ZrTeSe4 (C2/m) by rVV10 → hole mass (harmonic mean over directions) 0.131 m_e, shear modulus (Hill average) 20.28 GPa, Young's modulus (Hill average) 50.62 GPa, Poisson's ratio (Hill average) 0.248
(110)-oriented orthorhombic Ag2In3Bi surface (Fmm2), film 4.9 angstroms in thickness by HSE → density of states within about 0.2 eV of the Fermi level 0.343 states/eV per atom
IrCoCuAl, (110) film, about 8 Å thick, with Ru for the outermost Al by r²SCAN (remark: doubtful: the cell isn't fully relaxed) → density of states within about 0.2 eV of the Fermi level 0.738 states/eV per atom, spin polarisation near the Fermi level -16.52 %, largest spin moment on one atom 2.045 μB
TiTa3NbC5 (Cm), neutral Ta vacancy (site 3 of 3), 30-atom cell, from the pure elements by r²SCAN → formation energy 4.67 eV
monoclinic Pd4Au3In2 (C2/m), neutral vacant palladium site (Va_Pd) (next to 6 Au, 3 In and 3 Pd), 36-atom simulation cell, with respect to the elemental phases by GGA-PBEsol → formation energy 1.08 eV
Sc6Sb5Te (C2/m), (010) surface, 12.3 Å film by PET-MAD-S 1.6 (machine-learned potential) → surface energy 1.17 J/m2
rhombohedral V3Cr2Al2 (R-3m), neutral vacant chromium site (Va_Cr), 28-atom simulation cell, with respect to the elemental phases by GGA-PBEsol → formation energy 1.87 eV
rhombohedral Na2InBiI6 (R3), neutral indium-on-sodium antisite defect (In_Na) (site 1 of 2), 40-atom simulation cell, with respect to the elemental phases by LDA (remark: doubtful: it includes the strain energy of another functional's geometry) → formation energy 1.82 eV
hexagonal BaBr2 (P-62m), (10-10) surface, 7.3 Å film by r²SCAN → electron affinity 2.24 eV
(10-10)-oriented hexagonal ThNiAl surface (P-62m), film 6.0 angstroms in thickness by GGA-PBEsol → surface energy 1.71 J/m2
(010)-oriented orthorhombic Na4LiI5 surface (Immm), film 12.7 angstroms in thickness by GGA-PBEsol → surface energy 0.11 J/m2
monoclinic TaTe4Cl (C2/c) by r²SCAN+D3(BJ) → electron effective mass 0.61 m_e
(001)-oriented tetragonal IrRh2 surface (I41/amd), film 22.8 angstroms in thickness by HSE → density of states within about 0.2 eV of the Fermi level 0.966 states/eV per atom
rhombohedral PtSe2 (R-3m), nanosheet, 2 ML by rVV10 → ionization potential 5.37 eV
Sc3ZnN2 (P63/mmc), Cd substituting for Zn, 1 in 8 by r²SCAN+SOC → density of states within about 0.4 eV of the Fermi level 0.462 states/eV per atom
LaPo (Fm-3m) by GGA-PBEsol → volume 35.0 Å³/atom
(010)-oriented orthorhombic HfZrCu3 surface (Cmcm), film 12.6 angstroms in thickness by GGA-PBEsol → surface energy 1.94 J/m2
cubic Ta3In (Pm-3n), silver dopant on an indium site (Ag_In), substituted fraction x = 1/8 by MACE-MPA-0 (machine-learned potential) → substitution energy 0.44 eV
(11-20)-oriented rhombohedral BeZn4S3Te2 surface (R3m), film 7.9 angstroms in thickness by LDA → electron affinity 3.79 eV
trigonal Mg3PdGa2Al3 (P31m) by HSE12 → density of states within about 0.4 eV of the Fermi level 0.269 states/eV per atom
tetragonal MgCdS2 (P-4m2) by r²SCAN+SOC → computed widest gap near the Fermi level 2.611 eV, computed gap between filled and empty levels 2.611 eV
(10-10)-oriented hexagonal La3IrNi2Sn3 surface (P-62m), film 12.8 angstroms in thickness by GGA-PBEsol → surface energy 1.21 J/m2
Zr3AlN (Cmcm) by r²SCAN → lattice constant a 3.367 Å, lattice constant b 11.56 Å, lattice constant c 8.993 Å [experiment: a = 3.369, b = 11.498, c = 8.982 Å (single crystal, single-crystal X-ray diffraction, on the paper's own axes)]
Ca3MgNb2N6 (P1) by r²SCAN → formation energy -1.37 eV/atom